Calculated properties

| Formula | Space group | Case | Method | Remark | Result | observed |
|---|---|---|---|---|---|---|
| CoN | F-43m | -1.5% uniaxial strain along [110] | TM | - | calculated band gap 0.0 eV | - |
| A15 Cr3Pt | Pm-3n | - | PBEsol | - | cell volume per atom 12 Å³ per atom | volume = 13.08 Å³/atom (diffraction) |
| Y4HfZrN6 | C2/m | -2.4% biaxial strain in the (001) plane | r²SCAN | without LO-TO splitting | top zone-centre optical mode 598 cm-1 | - |
| W3MoC4 | Amm2 | - | r²SCAN+SOC | - | cell volume per atom 10 Å³ per atom | - |